Zr5TaC6 (P-3m1, trigonal) by r²SCAN → calculated band gap 0.00 eV
Sr6Bi2Mg2Te5 (R-3m, rhombohedral) by HSE06 → calculated band gap 1.52 eV
Zr2N2Te (I4/mmm, tetragonal) by HSE06 → calculated band gap 0.35 eV
Co3Al5O12 (R3) by HSE06 → calculated band gap 4.17 eV
Ba2MgHgP2F2 (P-4m2, tetragonal) by G0W0 with spin-orbit coupling → calculated band gap 1.97 eV
strontia (SrO) (Pm-3m, cubic) by r2SCAN+rVV10 → calculated band gap 3.28 eV; vs lab value: SrO (Fm-3m): band gap = 5.77 eV
Sr2Cd2P2Se (R-3m, rhombohedral) by HSE06 → calculated band gap 1.86 eV
AuAlTe2 (I-42d) by HSE06 → calculated band gap 1.13 eV
Ca2AgN (R-3m) by HSE06 → calculated band gap 0.00 eV
Cd2Zn2Te3Se (C2, monoclinic) by HSE06+D3 → calculated band gap 1.86 eV
Sc2ZrGa (P4/mmm, tetragonal) by r²SCAN → calculated band gap 0.00 eV
RaO (P63/mmc) by r²SCAN → calculated band gap 1.57 eV
Sr3IrO6 (Pa-3, cubic) by HSE06 → calculated band gap 1.87 eV
Cd23PtSe24 (Cm, monoclinic) by HSE06 → calculated band gap 0.73 eV
MgRu4Ga11 (P2/m) by r²SCAN → calculated band gap 0.00 eV
SiTe4O4F20 (I-4, tetragonal) by DD-r2SCANH with spin-orbit coupling → calculated band gap 10.07 eV
Ni5Cr2O8 (P-3, trigonal) by r²SCAN → calculated band gap 2.10 eV
rock-salt PbSe (Fm-3m) by HSE06 → calculated band gap 0.78 eV; vs lab value: band gap = 0.27 eV (cubic, 300 K)
CsTi6W6N15 (P-31m, trigonal) by r²SCAN → calculated band gap 0.00 eV
Sc4Cr5MoO24 (P1) by HSE06 → calculated band gap 3.17 eV
NaCu2AsS4 (I-42m, tetragonal) by HSE06+D3 → calculated band gap 2.33 eV
MgGe2TeSe2 (P-3m1, trigonal) by r2SCAN+rVV10 → calculated band gap 0.51 eV
Cu2FeS3 (Imm2, orthorhombic) by r²SCAN → calculated band gap 0.00 eV
senarmontite (diantimony trioxide) by DD-r2SCANH with spin-orbit coupling → calculated band gap 4.77 eV; vs lab value: optical gap = 4.0 eV (roughly, for indirect transitions, at an unstated temperature, by optical measurements)